Computed values

Crystal, Symmetry, Case, Theory, Remark, Result, experiment
Al1 Lu2 Pt2, Immm, at the lattice parameters of Lu2Ni2Al, HISS, -, density of states within about 0.2 eV of the Fermi level 0.372 states/eV per atom, -
Ca1 Cd1 Ga1 Sr1, F-43m, -, HSEsol, -, elastic constant C44 32.89 GPa; Poisson's ratio (Hill average) 0.248; longitudinal speed of sound in a polycrystal 3.692 km/s; transverse speed of sound in a polycrystal 2.138 km/s; elastic Debye temperature 232.9 K, -
Cd1 Rh1 Sc1 Zn3, R3m, -, PET-OMAD-S (machine-learned potential), -, volume 15.3 Å³/atom, -
Ag2 Cd1 Ge1 Te4, I-42m, at the lattice parameters of Ag2CdSiTe4, r2SCAN0, -, calculated smallest direct gap 1.367 eV, -
In1 Pt1 Rh1 Zr1, I-4m2, -, DFT (r2SCAN), -, volume 17.3 Å³/atom, -
PtAg, P-3m1, -, DFT (PBEsol), -, volume 15.7 Å³/atom, -
Lu2 Se3, P21/m, -, WC, doubtful: it includes the strain energy of another functional's geometry, energy relative to the R-3c structure 19.39 meV/atom, -
alpha-AgAlO2, -, +0.8% (10-10) biaxial strain, hybrid DFT (HSE06), "doubtful: the k-points may have missed a band edge, or a crossing of bands", calculated smallest direct gap 4.374 eV, -
B1 Ga1 In1 P3, P63mc, "biaxially strained by -3% in the (0001) plane, cell otherwise fixed", DFT (PBEsol), without LO-TO splitting, highest zone-center phonon frequency 699 cm-1, -
Ag1 La1 Sn1, P63/mmc, -, DFT (PBEsol), -, "density of states within about 0.2 eV of the Fermi level 0.331 states/eV per atom; Drude plasma energy (mean over directions) 2.353 eV; Drude plasma energy (in the basal plane) 2.665 eV; Drude plasma energy (along c) 1.550 eV; resistivity times mean free path, ρλ (mean over directions) 41.54 10⁻¹⁶ Ω m²; resistivity times mean free path, ρλ (in the basal plane) 35.45 10⁻¹⁶ Ω m²", -
Mg1 Na2 Se4 Zr1, P2/m, -, HSE12, -, calculated smallest direct gap 1.776 eV, -
As2 Cu2 Eu1 Sr1, P-3m1, at the lattice parameters of SrCaCu2As2, PBEsol+SOC, -, "density of states within about 0.2 eV of the Fermi level 0.890 states/eV per atom; largest spin moment on one atom 6.490 μB; largest orbital moment on one atom, in size 0.414 μB", -
Ga1 O1 Sc3, Pm-3m, -, SevenNet-l3i5 (machine-learned potential), -, shear modulus (Hill average) 52.22 GPa; Young's modulus (Hill average) 124.8 GPa; elastic constant C11 142.7 GPa; elastic constant C12 31.06 GPa; elastic constant C44 49.96 GPa; Poisson's ratio (Hill average) 0.195, -
ordered BaSe0.75Te0.25, Pmmm, -, DFT-LDA, doubtful: it includes the strain energy of another functional's geometry, formation energy -1.96 eV/atom, -
Ge3 S2 Se3 Sn2, R3m, uniaxial [0001] strain of -1.5%, hybrid DFT (HSE06), -, volume 23.9 Å³/atom, -
Lu1 O6 Ta1 Zr1, P42nm, -, DFT (r2SCAN), -, mean electron effective mass 1.62 m_e, -
TaSi, Pnma, -1% uniaxial strain along [001], SevenNet-0 (machine-learned potential), -, lowest optical phonon at the zone centre (negative if imaginary) 47.82 cm⁻¹, -
ordered BBr0.5I2.5, Pm, -, rVV10, without LO-TO splitting, highest zone-center phonon frequency 708 cm-1, -
half-Heusler ZrNiGe, -, -, DFT (r2SCAN), -, volume 16.7 Å³/atom, -
Bi2 Cs2 O5, P1, -, AM05, -, mean electron effective mass 2.33 m_e, -
SrCd2C3N6, C2/m, -, TPSS, doubtful: it includes the strain energy of another functional's geometry, energy of mixing from CdCN2 and SrCN2 in the R-3m structure 5.131 meV/atom, -
Pb1 S4 Sn2 Zn1, Cm, +3% (100) biaxial strain, DFT (PBEsol), -, volume 24.7 Å³/atom, -
Pb1 S1 Se1 Sn1, Pmm2, +2% (100) biaxial strain, DFT (r2SCAN), -, "energy relative to the unstrained cell 5.478 meV/atom; mean in-plane stress, positive in tension 1.512 GPa", -
Ga3 Ge3 S2 Sb3 Se1, P31m, -, r2SCAN+D3(BJ)-ATM, doubtful, hole mass (harmonic mean over directions) 0.257 m_e, -
Hf2 In1 N1, P63/mmc, -, hybrid DFT (HSE06), doubtful: it includes the strain energy of another functional's geometry, formation energy -1.08 eV/atom, -
As2 Ni2 Sr1, P-3m1, -, DFT (r2SCAN), -, phonon-limited resistivity at 300 K 17.5 μΩ cm, -
H2AlI5, P1, -, HSE06+BSE, -, binding energy of the lowest direct exciton 1.303 eV; energy of the lowest bright exciton 3.600 eV; refractive index at 589 nm with excitons 2.110, -
Co2 Ni1 Ru2, P2/m, -1% (001) biaxial strain, CHGNet 0.3.0 (machine-learned potential), -, "energy relative to the unstrained cell 3.220 meV/atom; mean in-plane stress, positive in tension -4.135 GPa", -
Cd1 In2 S4, I-42m, +4.5% [001]/[100] shear strain, DFT (PBEsol), -, lowest optical phonon at the zone centre (negative if imaginary) 66.65 cm⁻¹, -
B1 Pd2, C2/m, -, WC, doubtful: it includes the strain energy of another functional's geometry, formation energy -0.22 eV/atom, -
Ca1 P1, P-6m2, -, hybrid DFT (HSE06), -, calculated band gap 1.02 eV, -
Ba1 O3 Sn1, Pnma, -, rigid-ion Morse (force field), doubtful: it relaxed to a cell whose proportions differ from the given one's by over 8%, volume 18.1 Å³/atom, Ba1 O3 Sn1 (Pm-3m): volume 13.87 Å³/atom (diffraction)